[r2SCAN meta-GGA] Co6Zn3Si2Ge in No. 65, (001)-plane biaxial strain: -1%: distance from Co to its farthest first-shell neighbor = 2.758 Å, relative change in the (001) interplanar spacing = 1.891 %
[PET-OMat-S+D3(BJ) (machine-learned potential)] ordered BiSeI0.5Br0.5 in No. 6: highest Gamma-point phonon wavenumber of the calculated cell = 178.2 cm^-1, formation energy referenced to the P21/m phases of BiSeI and BiSeBr = 0.675 meV atom⁻¹
[r2SCAN+D3(BJ)] 3R-MoSe2 in No. 160, (0001)-plane biaxial strain: -1.2%: calculated energy band gap = 1.04 eV [measured: MoSe2 (R3m): optical gap = 1.54 eV (nanostructure, 1 layer, photoluminescence)]
[evGW0@r2SCAN] zinc blende AlN, (001)-plane biaxial strain: +2%: calculated minimum direct band gap = 6.127 eV [measured: AlN (F-43m): smallest direct gap = 5.93 eV (film, spectroscopic ellipsometry)]
[r2SCAN+D3(BJ)+SOC] SeO3 in No. 14: atomic volume = 14.4 A^3/atom [measured: SeO3 (P-421c): volume = 15.32 Å³/atom (diffraction)]
[r2SCAN meta-GGA] Pd3CuAu2In6 in R-3: formation enthalpy = -0.35 eV per atom
[AM05] NbPd4 intermetallic in No. 87, (001)-plane biaxial strain: -0.5%: atomic volume = 14.8 A^3/atom
[HISS] CaLaAsS in No. 160: atomic volume = 26.9 A^3/atom
[r2SCAN+rVV10+SOC] ZnWS4 (zinc tungsten sulfide) in No. 13: formation enthalpy = -0.54 eV per atom
[DFT (PBEsol)] ordered SrMg0.5Zn0.5 in No. 160 (remark: without LO-TO splitting): highest phonon wavenumber at q = 0 (without LO–TO splitting) = 239 cm^-1
[BEEF-vdW] PtAl3 intermetallic in No. 63: D(E) averaged from about 0.2 eV below to about 0.2 eV above EF = 0.281 states/eV per atom
[DFT (PBEsol)] MgCd2Te3 (magnesium cadmium telluride) in No. 164: D(E) averaged from about 0.2 eV below to about 0.2 eV above EF = 0.368 states/eV per atom, VRH shear modulus G = 22.88 GPa, VRH Young's modulus = 60.12 GPa, c11 = 83.06 GPa, c12 = 36.63 GPa, c13 = 41.94 GPa
[DFT (PBEsol)] Mg6Pd2Ga intermetallic in No. 164: atomic volume = 17.9 A^3/atom
[DFT (PBEsol)] MgBeGe2As2P2 in No. 5: polycrystalline longitudinal elastic wave velocity vl = 5.589 km/s, transverse sound velocity vt of the polycrystalline aggregate = 3.130 km/s, ΘD (elastic) = 377.6 K
[optB88-vdW] MgHfAg4 intermetallic in No. 65, P = 6 GPa: D(E) averaged from about 0.2 eV below to about 0.2 eV above EF = 0.394 states/eV per atom
[PET-OMAD-S+D3(BJ) (machine-learned potential)] half-Heusler TiIrAs: polycrystalline longitudinal elastic wave velocity vl = 5.168 km/s, transverse sound velocity vt of the polycrystalline aggregate = 2.175 km/s, ΘD (elastic) = 287.7 K
[DFT (PBEsol)] NaInI4 (sodium indium iodide) in No. 82: direction-averaged hole mass mh (harmonic mean) = 1.185 m₀, c11 = 4.62 GPa, c12 = 3.24 GPa, c13 = 4.00 GPa, c33 = 4.29 GPa
[M06-2X] AlBNP in P3m1, at 15 GPa: calculated energy band gap = 4.05 eV
[r2SCAN meta-GGA] LiIn3As2Te2 in P-4m2: formation enthalpy = -0.58 eV per atom
[r2SCAN meta-GGA] HfTi2Fe3Al6 intermetallic in No. 44: lowest zone-centre optic mode frequency (negative when imaginary) = 102.0 cm^-1
[r2SCAN meta-GGA] Rb2TeS2F4 in C2/m: one-third of the trace of the high-frequency dielectric tensor = 2.716, orientationally averaged refractive index in the long-wavelength limit = 1.648
[HSE12+SOC] ordered BaMg0.5Zn0.5Ge in No. 115: D(E) averaged from about 0.4 eV below to about 0.4 eV above EF = 0.075 states/eV per atom, formation energy referenced to the P4/nmm phases of BaMgGe and BaZnGe = 5.304 meV atom⁻¹
[rev-vdW-DF2] HfNbMo3 intermetallic in No. 160 (remark: doubtful: it includes the strain energy of another functional's geometry): formation enthalpy = -0.14 eV per atom
[DFT-LDA] Na2ScSbS4 in No. 10: formation enthalpy = -1.32 eV per atom